Calculated properties

Fe3NiB4 (space group Pm, monoclinic) by SevenNet-0 (machine-learned potential) (remark: without LO-TO splitting) -> highest phonon wavenumber at q = 0 (without LO–TO splitting) 707 cm⁻¹
rocksalt tin telluride (space group Fm-3m, cubic), ε_biax = +1% in the (001) plane by PBEsol (remark: without LO-TO splitting) -> highest phonon wavenumber at q = 0 (without LO–TO splitting) 26 cm⁻¹ [experimental value: unstrained SnTe (rock salt, Fm-3m): zone-centre TO phonon = 3.2 meV (4 K)]
Sc2TiAlO6 (space group P4/mmm, tetragonal) by MACE-MPA-0 (machine-learned potential) (remark: without LO-TO splitting) -> highest phonon wavenumber at q = 0 (without LO–TO splitting) 734 cm⁻¹
ordered Ga0.25Al0.75Sb (space group Amm2, orthorhombic) by PBEsol (remark: without LO-TO splitting) -> highest phonon wavenumber at q = 0 (without LO–TO splitting) 331 cm⁻¹
SiC2 (silicon dicarbide) (space group P-3m1, trigonal), (0001)-plane biaxial strain: +1%, cell clamped out of plane by non-SCC DFTB (tight binding) (remark: without LO-TO splitting) -> highest phonon wavenumber at q = 0 (without LO–TO splitting) 1146 cm⁻¹
Ti2TaRu3 (space group P4/mmm, tetragonal) by SevenNet-l3i5 (machine-learned potential) (remark: without LO-TO splitting) -> highest phonon wavenumber at q = 0 (without LO–TO splitting) 268 cm⁻¹
La2RuAlO6 (space group Fm-3m, cubic) by LDA (remark: without LO-TO splitting) -> highest phonon wavenumber at q = 0 (without LO–TO splitting) 842 cm⁻¹
L12 Pt3Sn by PBEsol (remark: without LO-TO splitting) -> highest phonon wavenumber at q = 0 (without LO–TO splitting) 176 cm⁻¹
Ru2PtNi (space group P3m1, trigonal) by SevenNet-0 (machine-learned potential) (remark: without LO-TO splitting) -> highest phonon wavenumber at q = 0 (without LO–TO splitting) 261 cm⁻¹
Pd2Cd (space group P6_3/mmc, hexagonal) by PET-MAD-S 1.6 (machine-learned potential) (remark: without LO-TO splitting) -> highest phonon wavenumber at q = 0 (without LO–TO splitting) 308 cm⁻¹
B8 magnesium telluride by r2SCAN (remark: without LO-TO splitting) -> highest phonon wavenumber at q = 0 (without LO–TO splitting) 307 cm⁻¹
MoSe2, sheet by PET-MAD-S 1.6+D3(BJ) (machine-learned potential) (remark: without LO-TO splitting) -> highest phonon wavenumber at q = 0 (without LO–TO splitting) 354 cm⁻¹
TiO2 (titanium dioxide) (space group P4_2/nmc, tetragonal) by PBE (remark: without LO-TO splitting) -> highest phonon wavenumber at q = 0 (without LO–TO splitting) 643 cm⁻¹ [experimental value: TiO2 (rutile, P42/mnm): highest zone-centre phonon = 826 cm⁻¹ (Raman-active B2g mode)]
WSeTe, freestanding sheet, both in-plane lattice constants changed by +2% by PBE (remark: without LO-TO splitting) -> highest phonon wavenumber at q = 0 (without LO–TO splitting) 267 cm⁻¹
LaPb2TaO6 (space group P4/mmm, tetragonal) by SevenNet-0 (machine-learned potential) (remark: without LO-TO splitting) -> highest phonon wavenumber at q = 0 (without LO–TO splitting) 788 cm⁻¹
MnFeSb2O6 (space group Cm) by MACE-MPA-0 (machine-learned potential) (remark: doubtful: it relaxed to a cell whose proportions differ from the given one's by over 8%; without LO-TO splitting) -> highest phonon wavenumber at q = 0 (without LO–TO splitting) 602 cm⁻¹
BaMg2Bi2 (space group P-3m1, trigonal), ε_biax = -3% in the (0001) plane by PET-OMAD-S+D3(BJ) (machine-learned potential) (remark: without LO-TO splitting) -> highest phonon wavenumber at q = 0 (without LO–TO splitting) 238 cm⁻¹
CoCu (space group Cmme, orthorhombic) by PET-OMat-S (machine-learned potential) (remark: without LO-TO splitting) -> highest phonon wavenumber at q = 0 (without LO–TO splitting) 278 cm⁻¹
anatase-type zirconia, -1% strain applied along the [001] axis by PBEsol (remark: without LO-TO splitting) -> highest phonon wavenumber at q = 0 (without LO–TO splitting) 611 cm⁻¹ [experimental value: unstrained ZrO2 (monoclinic, P21/c): highest zone-centre phonon = 757 cm⁻¹ (highest Raman-active mode, Raman spectroscopy)]
LaYAl2S6 (space group R32, rhombohedral) by SevenNet-l3i5 (machine-learned potential) (remark: without LO-TO splitting) -> highest phonon wavenumber at q = 0 (without LO–TO splitting) 374 cm⁻¹
ordered Al0.25In0.5Ga0.25As (space group P-42m, tetragonal) by r2SCAN (remark: without LO-TO splitting) -> highest phonon wavenumber at q = 0 (without LO–TO splitting) 339 cm⁻¹
C (space group Fd-3m), +3% uniaxial strain along [001] by PBEsol (remark: without LO-TO splitting) -> highest phonon wavenumber at q = 0 (without LO–TO splitting) 1281 cm⁻¹ [experimental value: unstrained C (diamond, Fd-3m): highest zone-centre phonon = 1332 cm⁻¹ (single crystal, Raman)]
ordered Sn0.2Si0.8C (space group P3m1, trigonal), +3% strain applied along the [11-20] axis by PBEsol (remark: without LO-TO splitting) -> highest phonon wavenumber at q = 0 (without LO–TO splitting) 905 cm⁻¹
Hf6GaSn (space group P-6m2) by PET-OMat-S (machine-learned potential) (remark: without LO-TO splitting) -> highest phonon wavenumber at q = 0 (without LO–TO splitting) 162 cm⁻¹
rock-salt InN (space group Fm-3m) by PBE (remark: without LO-TO splitting) -> highest phonon wavenumber at q = 0 (without LO–TO splitting) 251 cm⁻¹ [experimental value: InN (F-43m): highest zone-centre phonon = 457 cm⁻¹ (film, Raman scattering)]
ordered Mg0.75Zn0.25O (space group C2/m, monoclinic) by optB88-vdW (remark: without LO-TO splitting) -> highest phonon wavenumber at q = 0 (without LO–TO splitting) 550 cm⁻¹
ordered CuCd0.5Zn0.5O2 (space group Cm, monoclinic) by PET-OMat-S (machine-learned potential) (remark: without LO-TO splitting) -> highest phonon wavenumber at q = 0 (without LO–TO splitting) 504 cm⁻¹
HfGeO4 (hafnium germanate) (space group P-4m2, tetragonal) by MACE-MPA-0+D3(BJ) (machine-learned potential) (remark: without LO-TO splitting) -> highest phonon wavenumber at q = 0 (without LO–TO splitting) 723 cm⁻¹
ordered Hf0.5Zr0.5Se2 (space group I-4m2, tetragonal), -1.5% strain applied along the [001] axis by PET-OMat-S+D3(BJ) (machine-learned potential) (remark: without LO-TO splitting) -> highest phonon wavenumber at q = 0 (without LO–TO splitting) 214 cm⁻¹
Ti3AlC (space group Pm-3m) by SevenNet-l3i5 (machine-learned potential) (remark: without LO-TO splitting) -> highest phonon wavenumber at q = 0 (without LO–TO splitting) 596 cm⁻¹
NbS2, sheet, +6% biaxial strain in its plane by revPBE (remark: without LO-TO splitting) -> highest phonon wavenumber at q = 0 (without LO–TO splitting) 354 cm⁻¹
ordered Sn0.5Si0.25Ge0.25Se2 (space group Imm2, orthorhombic) by MACE-MPA-0 (machine-learned potential) (remark: without LO-TO splitting) -> highest phonon wavenumber at q = 0 (without LO–TO splitting) 259 cm⁻¹